| Crystal | Symmetry | experiment | Theory | Average volume per atom [Å³ per atom] |
|---|---|---|---|---|
| Cu2TiTeS2 | P-3m1 | - | r2SCAN meta-GGA | 19.4 |
| CaSn | Cmcm | - | r2SCAN meta-GGA | 30.3 |
| Lu3Zr2Bi3 | P6_3/mcm | - | r2SCAN+rVV10 | 25.1 |
| Rb2GdScO4 | Pbcm | - | r2SCAN meta-GGA | 16.1 |
| MnP-type rhodium monosilicide | - | RhSi (P21/c): volume = 13.04 Å³/atom (diffraction) | r2SCAN meta-GGA | 13.7 |
| NaSbO2 (sodium metaantimonite) | C2/c | - | r2SCAN meta-GGA | 17.8 |
| MoO3 (molybdic anhydride) | P2_13 | MoO3 (Pnma): volume = 12.68 Å³/atom (293 K, diffraction) | r2SCAN meta-GGA | 12.8 |
| Ag20Bi3PdF32 | I-42m | - | r2SCAN meta-GGA | 14.6 |
| Sc2Hf5Nb3C10 | C2/m | - | r2SCAN meta-GGA | 12.1 |
| RhMoO4 | Cmmm | - | r2SCAN+U | 10.9 |
| Al4Si3O12 | P2_12_12 | - | r2SCAN meta-GGA | 9.1 |
| CsTlCaSi4O10 | P-1 | - | r2SCAN+rVV10 | 15.8 |
| GeSiO4 | C2/c | - | HSEsol | 12.1 |
| Nb3Ge (triniobium germanide) | P4/mmm | Nb3Ge (Pm-3n): volume = 17.25 Å³/atom (diffraction) | r2SCAN meta-GGA | 17.3 |
| Mg2Ga2O3 | R-3m | - | r2SCAN meta-GGA | 12.7 |
| Ba16Sr7PtU8O48 | I4/mmm | - | HSE06 hybrid DFT | 17.6 |
| Sc5SnB8Sb | P3m1 | - | r2SCAN+rVV10 | 12.7 |
| NaCuZnIn2Te5 | P2_12_12_1 | - | r2SCAN meta-GGA | 31.0 |
| Nb2MnAl3 | P6_3/mmc | - | r2SCAN meta-GGA | 15.5 |
| Sr2PN3 | Cmce | - | r2SCAN+rVV10 | 14.3 |
| AlSBr | Pmmn | - | rev-vdW-DF2 | 25.7 |
| Ba2LuBO2N2 | C2/m | - | r2SCAN meta-GGA | 16.7 |
| W3B2C2 | P6_3/mmc | - | r2SCAN meta-GGA | 10.0 |
| Y3NiPd | Pnnm | - | r2SCAN meta-GGA | 23.7 |
| Ba2Ca5AgW8O32 | P1 | - | r2SCAN+U+rVV10 | 13.6 |
| In2Hf7N8 | R-3m | - | r2SCAN meta-GGA | 13.4 |
| Tl2ZrSnS4 | C2/c | - | r2SCAN+rVV10 | 24.9 |
| VCuSi | P4/nmm | - | DFT-LDA | 12.1 |
| Cs2SrSiO4 | P2_1/m | - | r2SCAN meta-GGA | 19.8 |
| TlGa5(OH)6F12 | P-1 | - | r2SCAN meta-GGA | 10.1 |
| AlSiTe3 | R-3 | - | HSE06+D3 | 26.7 |
| Ti2Mo2Mn | R-3m | - | r2SCAN meta-GGA | 15.1 |